Computed values

Within PBE, SrPbTiSnSe6 (F-43m) is found to have a volume per atom of 27.8 Å³/atom. Within spline MEAM (force field), Mo (at 2 GPa) is found to have a volume per atom of 15.8 Å³/atom. Experiment gives Mo (Im-3m) at ambient pressure a volume of 15.58 Å³/atom (diffraction). ordered In0.5Al0.5P0.5Sb0.5 (Pmm2) was studied in PET-OMat-S (machine-learned potential), where its volume per atom equals 28.0 Å³/atom. ordered In0.5Ga0.5Bi (P-4m2) was studied in PET-OMat-S (machine-learned potential), where its volume per atom equals 37.1 Å³/atom.